Within PET-OMat-S (machine-learned potential), SnSi4Ge5 (I-4) (+2% uniaxial strain along [100]) is found to have an elastic strain energy of 2.683 meV/atom and a longitudinal stress in uniaxial tension (+) or compression (−) of 1.890 GPa.
CdZnS2 (P3m1) (-1.5% biaxial strain in the (0001) plane) was studied in DFT (r2SCAN) (remark: without LO-TO splitting), where its maximum zone-center phonon frequency (no LO-TO splitting) equals 347 1/cm.
Si4TaTi (Amm2, No. 38) was studied in DFT-PBEsol, where its maximum first-shell bond length around tantalum equals 2.918 Å.
Within DFT (LDA), Al3GaN4 (P-43m, No. 215) (strained +5.4% in shear between [001] and [110]) is found to have a lowest Γ-point phonon frequency excluding acoustic modes (imaginary reported as negative) of 244.4 1/cm.
rocksalt yttrium monosulfide (Fm-3m, No. 225) (at 1 gigapascals) was studied in PET-OMat-S (machine-learned potential), where its mean atomic volume equals 21 A^3/atom. Measurements on YS (Fm-3m) at ambient pressure find a volume of 20.65 Å³/atom (diffraction).
Within rev-vdW-DF2, As2Ge2Te5 (P-3m1, No. 164) (ε_[11-20] = +0.5%, uniaxial) is found to have a cell length a of 4.156 Å, a c lattice constant of 16.60 Å, a density ρ of 6.223 g/cc, a ⟨dNN⟩ of 2.915 Å, a shortest Ge–neighbor distance in the first coordination shell of 2.954 Å and a maximum first-shell bond length around germanium of 2.987 Å. Experiment gives unstrained As2Ge2Te5 (trigonal, P-3m1) a = 4.084, c = 17.01 Å and a density of 6.3 g/cm³ (X-ray density).
Within DFT-PBEsol, Nb2O10TaV (Amm2, No. 38) is found to have a cell length a of 7.010 Å, a length of lattice vector b of 7.027 Å, a c lattice constant of 9.256 Å, a density ρ of 4.208 g/cc, a ⟨dNN⟩ of 1.813 Å and a shortest O–neighbor distance in the first coordination shell of 1.720 Å.
BaSrTi2O6 (BST50) (Amm2, No. 38) (cell parameters taken from BaSrZr2O6) was studied in DFT-PBEsol, where its ⟨dNN⟩ equals 2.052 Å and its mean distance d_avg of the 6 nearest atoms from the Ti site equals 2.088 Å.
Within PBE+D3(BJ), HgTe2Zn (R3m, No. 160) (remark: doubtful) is found to have a second-order elastic constant C44 of 14.47 GPa, a ν (Hill average) of 0.340, a polycrystalline longitudinal sound velocity of 3.111 km/s, a transverse wave speed cT in a polycrystalline solid of 1.532 km/s and an elastic-constant Debye temperature TD of 161.4 K.
Within SevenNet-0 (machine-learned potential), Ge2LaPd2 (I4/mmm, No. 139) is found to have a formation enthalpy of -0.9 eV/atom.
GeNi2Si (Pmn21, No. 31) (biaxial ε∥ = +2%, (001) plane) was studied in DFT-PBEsol (remark: doubtful), where its elastic strain energy equals 7.555 meV/atom.
Within DFT-PBEsol, MoN3Ta2 (P-6, No. 174) is found to have a density ρ of 12.53 g/cc, a ⟨dNN⟩ of 2.061 Å, a cell length a of 5.151 Å, a c lattice constant of 2.882 Å and a mean distance d_avg of the 6 nearest atoms from the Mo site of 2.145 Å.
Within WC, hexagonal chromium monotelluride (biaxial ε∥ = +2%, (0001) plane) (remark: not the ground state) is found to have a DOS within ~0.2 eV of EF of 1.248 states/eV per atom, a ⟨vF⟩ of 2.939 10⁵ m/s and a largest local magnetic moment (spin contribution) of 3.141 Bohr magnetons. Experimentally, unstrained CrTe (NiAs type, P63/mmc) has an ordered moment of 2.45 μB (for Cr).
VN (vanadium nitride) (P63mc, No. 186) was studied in RPBE, where its DOS within ~0.2 eV of EF equals 0.510 states/eV per atom and its ⟨vF⟩ equals 2.170 10⁵ m/s.
La2Ti2O5Se (P4/mmm) was studied in DFT-PBEsol, where its mean atomic volume equals 14 A^3/atom.
Within DFT-PBEsol, α-MgNa2Pb is found to have a mean atomic volume of 29 A^3/atom. Experimentally, it has a volume of 28.75 Å³/atom (293 K, diffraction).